Simulation summary

1. ScBN₂ (No. 156): GW (G0W0@PBE) calculated band gap Eg 2.79 eV
2. Ga₃As₂Sb (No. 156): PBEsol V/N 24.7 Å3/atom
3. SnW₃SSe₇ (No. 156), -2.4% biaxial strain in the (0001) plane: LDA density of states within about 0.4 eV of the Fermi energy 0.241 states/eV per atom
4. AlInSc₄N₆ (No. 12), -1% uniaxial strain along [001]: r²SCAN calculated band gap Eg 1.30 eV
5. Cu₂Cd (No. 139): r²SCAN enthalpy of formation 0.06 eV atom⁻¹ [observed: Cu2Cd (MgZn2 type (C14), P63/mmc): formation enthalpy = -6.4 kJ/mol (298 K)]
6. Ta₂LiRbO₆ (No. 25): PBE V/N 13.0 Å3/atom
7. SiGeO4 (Cmmm): GW (G0W0@PBE) calculated band gap Eg 5.37 eV
8. Si2GeSn (P3m1), +2.25% uniaxial strain along [11-20], other dimensions held: PBE strain energy Es 4.565 meV atom⁻¹, uniaxial stress (tension positive) 2.631 GPa
9. KCuMnS2 (I-4m2): SCAN largest single-site spin moment (m_max) 4.222 μB
10. 8H-SiC, -0.75% uniaxial strain along [11-20]: GFN1-xTB (tight binding) calculated smallest valence-to-conduction band gap at the same k-point 2.821 eV [observed: unstrained SiC (3C, F-43m): smallest direct gap = 6.0 eV (298 K)]
11. Heusler SnCoCu₂: PBEsol (remark: not the ground state) enthalpy of formation 0.17 eV atom⁻¹
12. GaP: PBE V/N 20.9 Å3/atom [observed: volume = 20.24 Å³/atom (diffraction)]
13. GaScO₃ (No. 194): rSCAN (remark: doubtful: it includes the strain energy of another functional's geometry) enthalpy of formation -3.01 eV atom⁻¹
14. θ-TaN (No. 187): PBE V/N 10.9 Å3/atom [observed: volume = 10.78 Å³/atom (diffraction)]
15. GeC₃ (No. 115): HSE06@PBE calculated band gap Eg 2.26 eV
16. Cu₂CsBr₃ (No. 63), -2.4% biaxial strain in the (001) plane: PBE strain energy Es 1.460 meV atom⁻¹, mean biaxial stress (tension positive) -0.293 GPa
17. TiSiO₄ (No. 3): PBEsol (remark: doubtful) CBM effective mass 5.17 m0
18. V₄SrCs₂O₁₂ (No. 123), at 3 GPa: PBE calculated smallest valence-to-conduction band gap at the same k-point 2.618 eV
19. cubic BAs, -1.6% biaxial strain in the (001) plane: PBE min. optical phonon freq. at Γ (imag. as negative) 695.5 cm-1
20. Ba₂N (No. 166): LDA density of states within about 0.2 eV of the Fermi energy 0.688 states/eV per atom, average Fermi velocity 2.905 10⁵ m/s
21. Ga₂PdLi (No. 225): MACE-MPA-0 (machine-learned potential) (remark: without LO-TO splitting) maximum zone-center phonon frequency (no LO-TO splitting) 323 cm-1
22. Ni₃Pd₃FeV (No. 115): PBEsol (remark: doubtful) density of states within about 0.2 eV of the Fermi energy 0.751 states/eV per atom, spin polarisation near the Fermi level -11.81 %
23. InAl3P2As2 (Pmm2), at 1 GPa: GFN1-xTB (tight binding) V/N 22.3 Å3/atom
24. CdSiN2 (P-6m2), on the lattice of ZnSiN2: LDA N(EF) 0.348 states/eV per atom
25. Si5C2Ge3 (I-4m2), +2% biaxial strain in the (001) plane: PBE a-axis length 3.642 angstrom, cell parameter along the c axis 25.61 angstrom, ρ 3.737 g/cm^3, average nearest-neighbor distance 2.178 angstrom, shortest Si–neighbor distance in the first coordination shell 2.068 angstrom, maximum first-shell Si–neighbour separation r_max 2.340 angstrom
26. GaAs, +1.5% biaxial strain in the (001) plane: Tersoff (force field) V/N 23.0 Å3/atom [observed: unstrained GaAs (F-43m): volume = 22.59 Å³/atom (diffraction)]
27. Zn2Cd2SeTe3 (R3m), -3.6% biaxial strain in the (0001) plane, other dimensions held: PBE average nearest-neighbor distance 2.599 angstrom, shortest Cd–neighbor distance in the first coordination shell 2.643 angstrom, maximum first-shell Cd–neighbour separation r_max 2.809 angstrom
28. InSe, two-dimensional (2D) nanosheet, +3% biaxial strain in its plane: PBE+D3(BJ) (remark: doubtful) mh* (harmonic average over directions) 3.160 m0
29. Pt₃ZrSi₃Ge (No. 6): PET-MAD-S 1.6 (machine-learned potential) V/N 16.1 Å3/atom
30. TaS2, sheet: LDA min. optical phonon freq. at Γ (imag. as negative) 229.9 cm-1
31. PtCoO2 (R-3m): PBEsol intraband plasma frequency ωp (isotropic average) 4.522 eV, ħω_p,ab 5.536 eV, ρ × λ (directional average) 19.92 10⁻¹⁶ Ω m², resistivity–mean free path product in the basal plane 13.30 10⁻¹⁶ Ω m²
32. Ge₂Sb₂Se₂Te₃ (No. 8): PET-OMat-S (machine-learned potential) enthalpy of formation -0.12 eV atom⁻¹